ordered Mg₀.₄Cd₀.₆Te (Imm2, orthorhombic) | PBEsol | calculated minimum direct band gap 1.281 eV [experiment: Mg0.4Cd0.6Te (alloy, F-43m): band gap 2.35 eV (film, 5 K)]
KTlSe₃(110) surface (Cmc2₁, orthorhombic), 6.0 Å slab | HSE06 | calculated minimum direct band gap 2.490 eV
ordered In₀.₅Ga₀.₅As, (110) slab, ~8 Å thick | r2SCAN | calculated minimum direct band gap 1.395 eV
YScInN₃(100) surface (P4/nmm, tetragonal), 6.6 Å slab | PBEsol | calculated minimum direct band gap 0.595 eV
HfTeSe4 (P2/m), sheet, 3 layers | r²SCAN+D3(BJ) | calculated minimum direct band gap 1.109 eV
α-cristobalite SiO2 (P41212), (001) surface, 12.3 Å film | N12-SX | calculated minimum direct band gap 5.711 eV [experiment: bulk SiO2 (P42/mnm): optical gap 8.75 eV (single crystal, 290 K, optical absorption threshold)]
ScSbTe (Pnma) | HSEsol | calculated minimum direct band gap 0.811 eV
3R-Lu₂CCl₂ | LDA | calculated minimum direct band gap 0.953 eV
K₂PbSnAs₂(112̄0) surface (P3m1, trigonal), 4.2 Å slab | PBEsol | calculated minimum direct band gap 1.102 eV
ordered Sn₀.₅Ge₀.₅S₀.₇₅Se₁.₂₅ (Pm, monoclinic), freestanding sheet, 1 monolayer | rVV10 | calculated minimum direct band gap 0.333 eV
KSnH (Ama2), (100) surface, 14.0 Å film | LDA | calculated minimum direct band gap 0.342 eV
ScGaO₃(001) surface (C2/c, monoclinic), 5.3 Å slab | HSE06 | calculated minimum direct band gap 4.794 eV
aluminum arsenate(100) surface (Cmmm, orthorhombic), 6.0 Å slab | PBEsol (remark: doubtful: the gap is so narrow that the bands may be crossed or inverted) | calculated minimum direct band gap 0.188 eV
ordered Cd₀.₅Hg₀.₅O(112̄0) surface (R3̄m, rhombohedral), 7.0 Å slab | SOGGA | calculated minimum direct band gap 1.067 eV
KScTi₂O₆ (C2/c, monoclinic) | HSE06 | calculated minimum direct band gap 5.084 eV
magnesium germanium nitride(110) surface (I4̄2d, tetragonal), 5.0 Å slab | PBEsol | calculated minimum direct band gap 1.579 eV [experiment: MgGeN2 (Pna21): band gap 4.28 eV (film, optical transmittance)]